We ran r²SCAN+D3 on kagome Sn2Fe3 and found that its net magnetic moment μ is 1.4 μB/atom. In experiments on it, the net moment is 1.18 μB/atom (roughly, at 5 K). When rock-salt CrN is calculated with LDA (remark: in its own antiferromagnetic order), the net magnetic moment μ is 0.0 μB/atom. When BaGd2ZnO5 (Pnma) is calculated with RPBE, the net magnetic moment μ is 0.0 μB/atom. When FeK2Ge3Se8 (P21) is calculated with PBEsol (remark: in its own antiferromagnetic order), the net magnetic moment μ is 0.0 μB/atom.